First-principles data

With r²SCAN, we obtain for C18Si17SnTa36 [P-6m2, hexagonal] a ΔHf of -0.55 eV per atom. With r²SCAN, we obtain for N4Zr3 [C2/m, monoclinic] a density of 5.75 g cm⁻³, an energy relative to the most stable decomposition products of 13 meV per atom and an E_coh per atom of 6.97 eV per atom. As measured, N4Zr3 (cubic (c-N4Zr3), I-43d) has a density of 7.15 g/cm³. Calculations on BeSi4Te [P3m1, trigonal] with r2SCAN+rVV10 yield a G-modulus of 57 GPa and an E-modulus of 139 GPa. Calculations on CMoV [Pna21, orthorhombic] with r²SCAN yield a density of 7.58 g cm⁻³, an energy relative to the most stable decomposition products of 50 meV per atom, an E_coh per atom of 6.35 eV per atom and a D(EF) of 0.55 per eV per atom. With r2SCAN+rVV10, we obtain for RbHfON [Pbca] a V/N of 19.7 Å^3/atom. With r²SCAN, we obtain for the (102) surface of Zr3Ag2Al [P4/mmm] a work function Φ of 3.99 eV. Calculations on As2Ca3CdSe2Zn [R3m, rhombohedral] with r²SCAN yield a density of 4.61 g cm⁻³, an energy relative to the most stable decomposition products of 23 meV per atom and an E_coh per atom of 3.62 eV per atom. With HSE06, we obtain for BiNiFeSbS2 [P21] a calculated E_gap of 0.00 eV. Calculations on a neutral vacant oxygen site in As6CdO24Ti4 [R-3, rhombohedral] (O-rich regime) with r²SCAN yield an E_form of 2.01 eV. With r²SCAN, we obtain for N6Ti7 [R-3, rhombohedral] a net magnetic moment μ of 0.00 μB per atom. Calculations on GeMgP2 [Pna21, orthorhombic] with r²SCAN yield a density of 2.98 g cm⁻³ and an E_coh per atom of 3.49 eV per atom. When GeMgP2 (sphalerite, F-43m) is measured, the density is 2.92 g/cm³ (298 K, X-ray). With r2SCAN+rVV10, we obtain for BaNa2Pb2Se3Te [R3m, rhombohedral] a V/N of 30.5 Å^3/atom. Calculations on full-Heusler Co2GeTi with r²SCAN yield a root mean square Fermi velocity of 4.57 10⁵ m/s, an ωp (E ∥ a) of 2.95 eV, an ωp (E ∥ b) of 2.95 eV and an intraband plasma frequency for c-axis polarisation of 2.95 eV. With r²SCAN, we obtain for Rb4Ta5W10N20 [Amm2] a net magnetic moment μ of 0.00 μB per atom. With DD-r2SCANH with spin-orbit coupling, we obtain for In16PbS16Se7 [Cmm2, orthorhombic] a calculated E_gap of 2.42 eV. With r²SCAN, we obtain for Ir [P-3m1, trigonal] a weighted surface energy of the Wulff shape of 2.60 J/m^2, a Wulff shape flatness of 1.08, an elongation of the equilibrium crystal habit of 1, a sphericity (Wulff construction) of 0.91 and a nanoparticle formation energy (size 5 nm) of 0.318 eV per atom. With HSE06, we obtain for realgar (As4S4) a calculated smallest direct band-gap energy Eg,dir of 2.68 eV and a calculated electronic band gap Eg with SOC included of 2.54 eV. As measured, As4S4 (P21/c) has a band gap of 2.4 eV (single crystal, photoconductivity threshold). With r²SCAN, we obtain for O6SrV2 [Pnma, orthorhombic] a density of 4.22 g cm⁻³, an energy relative to the most stable decomposition products of -3 meV per atom and an E_coh per atom of 5.95 eV per atom. Calculations on AgLiLu2Te4 [P-4, tetragonal] with r2SCAN+rVV10 yield a G-modulus of 24 GPa and an E-modulus of 62 GPa. With HSE06, we obtain for CsIrO8S2 [C2/m, monoclinic] a V/N of 15.2 Å^3/atom. Calculations on Hf7O15Sn [P21, monoclinic] with HSE06 yield a calculated E_gap of 2.68 eV. Calculations on an interstitial hydrogen atom in CaSSeSn [R3m, rhombohedral] with the study of a defect (r2SCAN+rVV10, against HSE06's band edges) yield an energy of formation of the defect with the Fermi energy at the gap centre, in the growth limit that favours it of 1.38 eV. With r2SCAN+U, we obtain for MnO3Ra [P63/mmc, hexagonal] a net magnetic moment μ of 0.00 μB per atom. Calculations on Ba22O39Rb2Si8 [P2/m, monoclinic] with r²SCAN yield a net magnetic moment μ of 0.00 μB per atom.